Within r2SCAN with independent particles and r2SCAN's gap, CaMnO3 (space group Pnma) (gap: own, wavelength: 589, thickness: 30) is found to have a polarization anisotropy of the absorption onset of 0.04 eV, an α(589 nm) of 18.91 per μm, a photovoltaic efficiency limit for an absorber thickness of 30 nm of 16.9 % and an ion-clamped dielectric constant within the independent-particle approximation (IPA) of 8.35.

Within r2SCAN+rVV10 with independent particles and HSE06's gap, HfGeO4 (space group I41/a) (gap: HSE06, wavelength: 589, thickness: 500) is found to have a polarization anisotropy of the absorption onset of 0.07 eV, an α(589 nm) of 0.00 per μm, a photovoltaic efficiency limit for an absorber thickness of 500 nm of 0.0 %, an ion-clamped dielectric constant within the independent-particle approximation (IPA) of 4.00 and a reciprocal dispersive power of 54.7.

Sr2TmNbO6 (space group Imm2) (gap: HSE06, wavelength: 193, thickness: 500) was studied in r2SCAN with independent particles and HSE06's gap, where its polarization anisotropy of the absorption onset equals 0.23 eV, its α(193 nm) equals 97.31 per μm, its photovoltaic efficiency limit for an absorber thickness of 500 nm equals 0.0 %, its ion-clamped dielectric constant within the independent-particle approximation (IPA) equals 3.98 and its reciprocal dispersive power equals 31.7.

Within r2SCAN+U with independent particles and r2SCAN+U's gap, Fe₇Ti₃O₁₅ (space group P1̄) (gap: own, wavelength: 589, thickness: 50) is found to have a polarization anisotropy of the absorption onset of 0.56 eV, an α(589 nm) of 3.45 per μm, a photovoltaic efficiency limit for an absorber thickness of 50 nm of 9.4 % and an ion-clamped dielectric constant within the independent-particle approximation (IPA) of 6.10.

Within r2SCAN+U with independent particles and r2SCAN+U's gap, SnVO4 (space group Cmmm) is found to have a polarization anisotropy of the absorption onset of 0.18 eV, an ion-clamped dielectric constant within the independent-particle approximation (IPA) of 6.10, an α(589 nm) of 1.34 per μm and a photovoltaic efficiency limit for an absorber thickness of 50 nm of 6.8 %.

Experimentally, Cu2ZnGeS4 (phase not stated) has an electronic permittivity of 6.3 (Sellmeier extrapolation to infinite wavelength, spectroscopic ellipsometry). stannite CZGS (gap: own, wavelength: 589, thickness: 500) was studied in r2SCAN with independent particles and r2SCANh's gap, where its polarization anisotropy of the absorption onset equals 0.32 eV, its α(589 nm) equals 4.40 per μm, its photovoltaic efficiency limit for an absorber thickness of 500 nm equals 28.6 % and its ion-clamped dielectric constant within the independent-particle approximation (IPA) equals 7.20.

CuNbO3F (space group P-1) was studied in r2SCAN+U with independent particles and r2SCAN+U's gap, where its polarization anisotropy of the absorption onset equals 0.32 eV, its ion-clamped dielectric constant within the independent-particle approximation (IPA) equals 4.55, its α(589 nm) equals 0.00 per μm and its photovoltaic efficiency limit for an absorber thickness of 30 nm equals 2.46 %.

Ba3MgTa2O9 (space group P-3m1) (gap: HSE06, wavelength: 589, thickness: 500) was studied in r2SCAN with independent particles and HSE06's gap, where its polarization anisotropy of the absorption onset equals 0.01 eV, its α(589 nm) equals 0.00 per μm, its photovoltaic efficiency limit for an absorber thickness of 500 nm equals 0.0 %, its ion-clamped dielectric constant within the independent-particle approximation (IPA) equals 4.14 and its reciprocal dispersive power equals 37.4.

Within r2SCAN with independent particles and HSE06's gap, Ba₂HoTaO₆ (barium holmium tantalate) (space group I4/m) (gap: HSE06, wavelength: 589, thickness: 500) is found to have a polarization anisotropy of the absorption onset of 0.02 eV, an α(589 nm) of 0.00 per μm, a photovoltaic efficiency limit for an absorber thickness of 500 nm of 0.0 %, an ion-clamped dielectric constant within the independent-particle approximation (IPA) of 4.05 and a reciprocal dispersive power of 37.0.

In the lab, Fe2SiO4 (Pnma) shows an electronic permittivity of 3.55 (along c, 295 K, oscillator fit to polarized infrared reflectance). Within r2SCAN+U with independent particles and r2SCAN+U's gap, γ-ferrous orthosilicate (space group Fd3̄m) is found to have a polarization anisotropy of the absorption onset of 0.44 eV, an ion-clamped dielectric constant within the independent-particle approximation (IPA) of 3.88, an α(589 nm) of 0.00 per μm and a photovoltaic efficiency limit for an absorber thickness of 30 nm of 1.56 %.

Within r2SCAN+rVV10 with independent particles and HSE06's gap, CuGeAsS (space group Pca2₁) is found to have a polarization anisotropy of the absorption onset of 0.29 eV, an ion-clamped dielectric constant within the independent-particle approximation (IPA) of 11.55, a photovoltaic efficiency limit for an absorber thickness of 500 nm of 22.7 % and an α(589 nm) of 16.11 per μm.

Within r2SCAN with independent particles and HSE06's gap, Bi₂W₃O₁₂ (space group P2₁/c) (gap: HSE06, wavelength: 589, thickness: 500) is found to have a polarization anisotropy of the absorption onset of 0.12 eV, an α(589 nm) of 0.00 per μm, a photovoltaic efficiency limit for an absorber thickness of 500 nm of 0.0 %, an ion-clamped dielectric constant within the independent-particle approximation (IPA) of 4.72 and a reciprocal dispersive power of 24.5.

Mg2ZnTe3 (space group Cc) (gap: own, wavelength: 589, thickness: 500) was studied in r2SCAN with independent particles and HSE06's gap, where its polarization anisotropy of the absorption onset equals 0.02 eV, its α(589 nm) equals 0.00 per μm, its photovoltaic efficiency limit for an absorber thickness of 500 nm equals 5.8 %, its ion-clamped dielectric constant within the independent-particle approximation (IPA) equals 5.79 and its reciprocal dispersive power equals 9.65.

Within r2SCAN+rVV10 with independent particles and HSE06's gap, ordered In₀.₅Al₀.₅N (space group Pmc2₁) is found to have a polarization anisotropy of the absorption onset of 0.33 eV, an ion-clamped dielectric constant within the independent-particle approximation (IPA) of 5.10 and an α(589 nm) of 0.00 per μm.

LiMgBN2 (space group I-4m2) (gap: own, wavelength: 589, thickness: 500) was studied in r2SCAN with independent particles and r2SCANh's gap, where its polarization anisotropy of the absorption onset equals 0.08 eV, its α(589 nm) equals 0.00 per μm, its photovoltaic efficiency limit for an absorber thickness of 500 nm equals 0.0 %, its ion-clamped dielectric constant within the independent-particle approximation (IPA) equals 3.04 and its reciprocal dispersive power equals 35.5.

CuAlSeS (space group I2₁2₁2₁) was studied in r2SCAN with independent particles and HSE06's gap, where its polarization anisotropy of the absorption onset equals 0.21 eV, its ion-clamped dielectric constant within the independent-particle approximation (IPA) equals 6.02, its photovoltaic efficiency limit for an absorber thickness of 500 nm equals 6.6 % and its α(589 nm) equals 0.00 per μm.

GaAl4Sb5 (space group Imm2) was studied in r2SCAN with independent particles and HSE06's gap, where its polarization anisotropy of the absorption onset equals 0.01 eV, its ion-clamped dielectric constant within the independent-particle approximation (IPA) equals 10.49, its photovoltaic efficiency limit for an absorber thickness of 500 nm equals 20.8 % and its α(589 nm) equals 2.68 per μm.

CaCuV₂O₇ (space group P2/c) was studied in r2SCAN+U with independent particles and r2SCAN+U's gap, where its polarization anisotropy of the absorption onset equals 0.12 eV, its ion-clamped dielectric constant within the independent-particle approximation (IPA) equals 4.55, its α(589 nm) equals 0.00 per μm and its photovoltaic efficiency limit for an absorber thickness of 50 nm equals 4.7 %.

Within r2SCAN with independent particles and HSE06's gap, Sc2TiO5 (space group Cmc21) (gap: HSE06, wavelength: 589, thickness: 500) is found to have a polarization anisotropy of the absorption onset of 0.29 eV, an α(589 nm) of 0.00 per μm, a photovoltaic efficiency limit for an absorber thickness of 500 nm of 0.0 %, an ion-clamped dielectric constant within the independent-particle approximation (IPA) of 4.04 and a reciprocal dispersive power of 31.7.

Sr₂V₃O₉ (space group Cc) (gap: HSE06, wavelength: 270, thickness: 500) was studied in r2SCAN+U with independent particles and HSE06's gap, where its polarization anisotropy of the absorption onset equals 0.59 eV, its α(270 nm) equals 10.25 per μm, its photovoltaic efficiency limit for an absorber thickness of 500 nm equals 0.7 %, its ion-clamped dielectric constant within the independent-particle approximation (IPA) equals 4.09 and its reciprocal dispersive power equals 26.3.

byströmite (magnesium antimonate) (gap: HSE06, wavelength: 589, thickness: 500) was studied in r2SCAN with independent particles and HSE06's gap, where its polarization anisotropy of the absorption onset equals 0.86 eV, its α(589 nm) equals 0.00 per μm, its photovoltaic efficiency limit for an absorber thickness of 500 nm equals 0.1 %, its ion-clamped dielectric constant within the independent-particle approximation (IPA) equals 3.58 and its reciprocal dispersive power equals 36.6.

Within r2SCAN with independent particles and HSE06's gap, Cu₂BeSiTe₄ (space group I4̄2m) is found to have a polarization anisotropy of the absorption onset of 0.29 eV, an ion-clamped dielectric constant within the independent-particle approximation (IPA) of 9.39, a photovoltaic efficiency limit for an absorber thickness of 500 nm of 21.7 % and an α(589 nm) of 8.41 per μm.

columbite-type nickel metavanadate was studied in r2SCAN+U with independent particles and r2SCAN+U's gap, where its polarization anisotropy of the absorption onset equals 0.01 eV, its ion-clamped dielectric constant within the independent-particle approximation (IPA) equals 8.06, its α(589 nm) equals 0.00 per μm and its photovoltaic efficiency limit for an absorber thickness of 50 nm equals 11.6 %.

Measurements on ZnTe (F-43m) find an electronic permittivity of 7.28 (300 K). ZnTe (space group F-43m) (gap: G0W0, wavelength: 589, thickness: 100) was studied in r2SCAN with independent particles and G0W0's gap, where its polarization anisotropy of the absorption onset equals 0.00 eV, its α(589 nm) equals 0.00 per μm, its photovoltaic efficiency limit for an absorber thickness of 100 nm equals 5.3 % and its ion-clamped dielectric constant within the independent-particle approximation (IPA) equals 7.03.

CuAu-ordered In₀.₅Al₀.₅As was studied in r2SCAN with independent particles and HSE06's gap, where its polarization anisotropy of the absorption onset equals 0.30 eV, its ion-clamped dielectric constant within the independent-particle approximation (IPA) equals 9.15, its photovoltaic efficiency limit for an absorber thickness of 500 nm equals 25.3 % and its α(589 nm) equals 2.99 per μm.

Within r2SCAN+rVV10 with independent particles and HSE06's gap, KGa3 (space group I-4m2) is found to have a polarization anisotropy of the absorption onset of 0.14 eV, an ion-clamped dielectric constant within the independent-particle approximation (IPA) of 24.33, a photovoltaic efficiency limit for an absorber thickness of 500 nm of 15.7 % and an α(589 nm) of 46.23 per μm.

When InP (F-43m) is measured, the electronic permittivity is 9.61. wurtzite indium(III) phosphide (space group P6₃mc) was studied in r2SCAN with independent particles and HSE06's gap, where its polarization anisotropy of the absorption onset equals 0.10 eV, its ion-clamped dielectric constant within the independent-particle approximation (IPA) equals 8.67, its photovoltaic efficiency limit for an absorber thickness of 500 nm equals 26.4 % and its α(589 nm) equals 3.48 per μm.

Ba₂NiUO₆ (space group Fm3̄m) (gap: HSE06, wavelength: 218, thickness: 500) was studied in r2SCAN+U with independent particles and HSE06's gap, where its polarization anisotropy of the absorption onset equals 0.00 eV, its α(218 nm) equals 48.06 per μm, its photovoltaic efficiency limit for an absorber thickness of 500 nm equals 0.0 %, its ion-clamped dielectric constant within the independent-particle approximation (IPA) equals 4.37 and its reciprocal dispersive power equals 28.6.

Fe₉O₁₀ (space group P1̄) was studied in r2SCAN+U with independent particles and r2SCAN+U's gap, where its polarization anisotropy of the absorption onset equals 1.16 eV, its ion-clamped dielectric constant within the independent-particle approximation (IPA) equals 5.75, its α(589 nm) equals 2.16 per μm and its photovoltaic efficiency limit for an absorber thickness of 50 nm equals 11.4 %.

When BaZrO3 (Pm-3m) is measured, the electronic permittivity is 4. cubic BZO (space group Pm3̄m) (gap: HSE06, wavelength: 589, thickness: 500) was studied in r2SCAN with independent particles and HSE06's gap, where its polarization anisotropy of the absorption onset equals 0.00 eV, its α(589 nm) equals 0.00 per μm, its photovoltaic efficiency limit for an absorber thickness of 500 nm equals 0.0 %, its ion-clamped dielectric constant within the independent-particle approximation (IPA) equals 4.14 and its reciprocal dispersive power equals 36.5.

Ag2CuAsS4 (space group I-4) was studied in r2SCAN with independent particles and HSE06's gap, where its polarization anisotropy of the absorption onset equals 0.03 eV and its ion-clamped dielectric constant within the independent-particle approximation (IPA) equals 7.74.

Within r2SCAN+rVV10 with independent particles and HSE06's gap, Ba₂InSbTe₅ (space group Pnma) is found to have a polarization anisotropy of the absorption onset of 0.19 eV, an ion-clamped dielectric constant within the independent-particle approximation (IPA) of 10.39, a photovoltaic efficiency limit for an absorber thickness of 500 nm of 24.4 % and an α(589 nm) of 15.72 per μm.